Simulation summary

Within r²SCAN, Al3Si [P4/mmm] is found to have a cell volume per atom of 16 Å3/atom. Nb2O5 [Pbam] (spin-paired calculation) was studied in r²SCAN, where its cell volume per atom equals 12 Å3/atom. When Nb2O5 (C2/c) is measured, the volume is 11.91 Å³/atom (diffraction). CaTa2Ni4 [C2/m] was studied in r²SCAN, where its cell volume per atom equals 17 Å3/atom. MgTaO [Cm] was studied in r²SCAN, where its cell volume per atom equals 12 Å3/atom. Within r²SCAN, MnPd5Pt3 [P31m] is found to have a cell volume per atom of 15 Å3/atom. hexagonal MnNiGa was studied in r²SCAN, where its cell volume per atom equals 13 Å3/atom. Within r²SCAN, Mn4Si3 [I-43d] is found to have a cell volume per atom of 13 Å3/atom. PdAgGa2 [C2/m] was studied in r²SCAN, where its cell volume per atom equals 16 Å3/atom.